Computed values

## Ni1 Rh2 W1 (#139)
PET-OMat-S (machine-learned potential) results
bulk modulus B0: 270 GPa

## Cu3 In1 (#194)
SCAN+rVV10 results
remark: doubtful: it includes the strain energy of another functional's geometry
heat of formation: -0.01 eV per atom

## TaMoV2C2 (Pm)
r²SCAN+rVV10 results
DOS near EF (about ±0.4 eV): 0.498 states/eV per atom

## ordered Mo1.5W1.5Ge (#148), superlattice, 2/2 stacking
PET-MAD-S 1.6 (machine-learned potential) results
bulk modulus B0: 218 GPa

## MnFe3PdNi (Pm)
HSE12 results
magnetic moment: 2.38 μB/atom

## delafossite AgAlO2 (R-3m)
r²SCAN+D3(BJ) results
remark: doubtful
hole conductivity effective mass (directional harmonic mean): 1.128 m0

## A15 Nb3Te
LDA results
cell volume per atom: 17.8 A^3/atom

## Pd3 Pt3 Ti2 (#166), superlattice, 1/1 stacking
MS-B86bl results
remark: doubtful: the average over energy may be far from the value at the Fermi level itself, and can even change the other way
DOS near EF (about ±0.4 eV): 0.585 states/eV per atom

## Al1 Nb2 Ru4 Ti1 (#123), superlattice, 2/2 stacking
r²SCAN results
D_calc: 9.297 g/cm³
average nearest-neighbor distance: 2.672 Å
lattice parameter a: 4.365 Å
c lattice constant: 12.47 Å
average distance from Al to its 8 nearest neighbors: 2.677 Å
average distance from Ti to its 8 nearest neighbors: 2.687 Å

## Hf2ZrTaW4Si4 (Amm2), 1 + 1 superlattice
MVS results
DOS near EF (about ±0.4 eV): 0.588 states/eV per atom

## Pd2 Zn1 Zr1 (#194)
PET-OMAD-S (machine-learned potential) results
bulk modulus B0: 143 GPa

## Fe1 Mg1 Pd1 Pt1 (#47), superlattice, 1/1 stacking
GGA-PBEsol results
heat of formation: -0.38 eV per atom

## La4MgAgPb2 (P4/mmm), 3 + 3 superlattice
PET-MAD-S 1.6 (machine-learned potential) results
remark: doubtful: it relaxed to a cell whose proportions differ from the given one's by over 8%
heat of formation: -0.50 eV per atom

## Cd2Ga2O5 (R3m)
MACE-MPA-0 (machine-learned potential) results
heat of formation: -1.51 eV per atom

## Pb3 Sn1 Te4 (#12)
GGA-PBEsol results
remark: doubtful
hole conductivity effective mass (directional harmonic mean): 0.083 m0

## B1 C1 Co1 Sc1 (#25), superlattice, 1/1 stacking
GGA-PBEsol results
cell volume per atom: 10.7 A^3/atom

## Al1 B4 Ti1 (#191), superlattice, 1/1 stacking
HSE06 results
calculated bandgap: 0.00 eV

## Bi1 Ta1 Zr2 (#123)
r²SCAN results
DOS near EF (about ±0.4 eV): 0.642 states/eV per atom

## La2Co2Si3Ge3 (Pmn21), 2 + 2 superlattice
GGA-PBEsol results
cell volume per atom: 17.2 A^3/atom

## WRh (Pmma)
GGA-PBEsol results
heat of formation: -0.19 eV per atom

## Mn1 Ni5 (#38)
MACE-MPA-0 (machine-learned potential) results
polycrystalline shear modulus in the Voigt-Reuss-Hill approximation: 72.54 GPa
Hill-averaged Young's modulus: 189.3 GPa
highest Γ-point phonon frequency of the simulation cell: 261.7 cm-1
polycrystalline Poisson's ratio ν (Hill average): 0.305
longitudinal acoustic velocity (polycrystalline average): 5.476 km/s
transverse sound velocity vt of the polycrystalline aggregate: 2.902 km/s

## alpha-tungsten monocarbide
SCAN results
DOS near EF (about ±0.4 eV): 0.148 states/eV per atom

## YSF (yttrium sulfide fluoride) (#12)
GGA-PBEsol results
cell volume per atom: 18.9 A^3/atom
experiment: YSF (P63/mmc): volume = 19.88 Å³/atom (diffraction)

## F1 Ir1 Te1 (#156)
RPA@r²SCAN results
heat of formation: -0.58 eV per atom

## Pt1 Zn3 (#139)
GGA-PBEsol results
DOS near EF (about ±0.4 eV): 0.234 states/eV per atom

## Co1 Mo1 Ta1 (#115), superlattice, 2/2 stacking
HSE06 results
remark: doubtful: it includes the strain energy of another functional's geometry
heat of formation: 0.28 eV per atom

## NbAgIrCu (Pmmm)
PET-MAD-S 1.6 (machine-learned potential) results
bulk modulus B0: 163 GPa

## F4 Mn1 O2 Ta1 (#123), superlattice, 1/1 stacking
GGA-PBEsol results
DOS near EF (about ±0.4 eV): 0.126 states/eV per atom
spin polarisation in the vicinity of the Fermi level: 44.89 %
largest local magnetic moment (spin contribution): 3.475 Bohr magnetons

## HfZrCu2Ga2 (P-6m2), 2 + 2 superlattice
GGA-PBEsol results
bulk modulus B0: 137 GPa

## Ag2AlGaO4 (P-6m2), 2 + 2 superlattice
r²SCAN results
electron effective mass m*: 0.47 m0

## Co2 Cu1 (#139)
GGA-PBEsol results
magnetic moment: 1.01 μB/atom

## Ba1 Mg2 Sb2 (#139)
r²SCAN results
lattice parameter a: 4.572 Å
c lattice constant: 14.82 Å
D_calc: 4.604 g/cm³
average nearest-neighbor distance: 3.057 Å
average distance from Ba to its 8 nearest neighbors: 3.781 Å
experiment: Ba1 Mg2 Sb2 (Al2CaSi2 type, P-3m1): density = 4.47 g/cm³ (X-ray density)